We ran GGA-PBEsol on RuRhAl2 (space group P4/mmm) and found that its V/N is 13.1 Å³/atom.
We ran MACE-MPA-0 (machine-learned potential) on a neutral Ga-site vacancy in AgGa2 (space group P4/mmm) (Ga-rich limit, 24-atom supercell) and found that its energy of formation is 0.49 eV.
When Ag2ReTcO8 (space group I-4) is calculated with GGA-PBE, the bulk modulus K is 29 GPa.
In experiments on bulk SiO2 (P42/mnm), the optical gap is 8.75 eV (single crystal, 290 K, optical absorption threshold). We ran HSE06@PBE on a (100)-oriented rutile-type silica surface (film 8.5 angstroms in thickness) and found that its computed E_g is 6.51 eV.